Compound; Symmetry; Case; Theory; Remark; Result; experiment
ClOV; -; two-dimensional (2D) nanosheet, +1% biaxial strain in its plane; r2SCAN+rVV10; -; largest spin moment on one atom 1.877 μB; -
cubic AuMgPbY; F-43m, no. 216; -1% biaxial strain in the (001) plane; SevenNet-0 (machine-learned potential); -; volume 23.7 Å³/atom; -
InGaN2; P3m1; -3% biaxial strain in the (11-20) plane; AM05; -; calculated smallest direct gap 0.409 eV; In0.5Ga0.5N (alloy, wurtzite, P63mc): band gap 1.75 eV (film, 295 K, optical absorption)
orthorhombic AlIn2N3; Immm, no. 71; -; GW (G0W0@PBE); -; calculated band gap 1.70 eV; -
rhombohedral CdO3Sn; R3c, no. 161; -; DFT (PBE); doubtful: it includes the strain energy of another functional's geometry; energy relative to the R-3 structure 31.00 meV/atom; -
simple cubic Sn; -; -; DFT (PBEsol); -; Poisson's ratio (Hill average) 0.369; Sn (I41/amd): Poisson's ratio 0.34 (298 K)
cubic CrIr3; Pm-3m, no. 221; -; DFT (PBE); -; "density of states within about 0.2 eV of the Fermi level 0.733 states/eV per atom; mean Fermi velocity 5.549 10⁵ m/s; spin polarisation near the Fermi level 42.37 %; largest spin moment on one atom 1.687 μB"; -
monoclinic HfN4SnZn2; Pc, no. 7; -0.75% uniaxial strain along [010]; DFT (PBE); -; "longest distance from N to its first shell of neighbours 2.104 Å; mean transverse strain 0.229 %"; -
rhombohedral ordered InGa0.5Al0.5O3; R3, no. 146; at 4 GPa; RPBE; -; electron effective mass 0.24 m_e; -
trigonal AgAlTe2; P3m1, no. 156; -; DFT-LDA; -; "density of states within about 0.2 eV of the Fermi level 0.193 states/eV per atom; mean Fermi velocity 2.917 10⁵ m/s"; -
wurtzite CSi; -; -1% uniaxial strain along [1-100]; PET-MAD-S 1.6+D3(BJ) (machine-learned potential); -; volume 10.2 Å³/atom; unstrained CSi (P63mc): volume 10.34 Å³/atom (diffraction)
wurtzite-derived GeMgN2; -; -1.5% biaxial strain in the (001) plane; PBEsol+D3; -; volume 11.6 Å³/atom; -
orthorhombic Bi4O4SeTe; Cmmm, no. 65; -1% uniaxial strain along [010]; DFT (r2SCAN); -; "lattice constant a 5.593 Å; lattice constant b 12.43 Å; lattice constant c 5.594 Å; density 9.448 g/cm³; mean distance to the nearest neighbour 2.538 Å; shortest distance from Te to its first shell of neighbours 3.364 Å"; -
ClScTe; -; two-dimensional (2D) nanosheet, on the lattice of GaTeCl; DFT (PBE); -; electron affinity 5.22 eV; -
orthorhombic HfS4Sn; I2_12_12_1, no. 24; -; DFT-LDA; doubtful: it includes the strain energy of another functional's geometry; formation energy -0.93 eV/atom; -
Ge5Si3; P3m1; +0.5% biaxial strain in the (0001) plane; DFT (PBE); -; "energy relative to the unstrained cell 0.622 meV/atom; mean in-plane stress, positive in tension 0.881 GPa"; -
monoclinic ordered Ga0.25Al0.75P; Cm, no. 8; -; PET-MAD-S 1.6 (machine-learned potential); -; volume 20.5 Å³/atom; -
rhombohedral CNNbTi; R3m, no. 160; -; rSCAN; -; calculated band gap 0.00 eV; -
trigonal ordered CuGa0.5Al0.5O2; P-3m1, no. 164; +2.4% biaxial strain in the (0001) plane; DFT (PBEsol); -; volume 10.8 Å³/atom; -
HfNbCl6; Fm-3m; -; RPBE; -; bulk modulus 52 GPa; -
monoclinic O4RuTa; P2_1/c, no. 14; -; DFT (PBEsol); -; "density 9.517 g/cm³; mean distance to the nearest neighbour 2.012 Å; lattice constant a 4.929 Å; lattice constant b 4.936 Å; lattice constant c 4.964 Å; β of the conventional cell 90.80 °"; -
rhombohedral CHf5N4; R-3m, no. 166; -; DFT (r2SCAN); -; calculated band gap 0.00 eV; -
rhombohedral C2HfSi; R3m, no. 160; +1% biaxial strain in the (0001) plane; DFT (PBEsol); -; "energy relative to the unstrained cell 2.632 meV/atom; mean in-plane stress, positive in tension 3.252 GPa"; -
orthorhombic AgLiS; Cmcm, no. 63; -1% biaxial strain in the (010) plane; DFT-LDA; -; "lattice constant a 4.462 Å; lattice constant b 6.453 Å; lattice constant c 7.037 Å; density 4.816 g/cm³; mean distance to the nearest neighbour 2.368 Å; shortest distance from Li to its first shell of neighbours 2.378 Å"; -